{"formula": "Ca2CoO3", "sg": "P-3m1", "xc": "hybrid DFT (HSE06)", "remark": "doubtful", "calculated band gap [eV]": 4.09}
{"formula": "SrPd2SiP", "sg": "I4mm", "case": "on the lattice of SrPd2GeP", "xc": "hybrid DFT (HSE06)", "calculated band gap [eV]": 0.00}
{"formula": "2H-silver aluminium oxide", "case": "under uniaxial strain of +2.25% in the [1-100] direction, other dimensions fixed", "expt.": "unstrained AgAlO2 (Pna21): band gap 2.83 eV", "xc": "hybrid DFT (HSE06)", "calculated band gap [eV]": 2.84}
{"formula": "In3GaO6", "sg": "R3", "xc": "TASK", "calculated band gap [eV]": 3.01}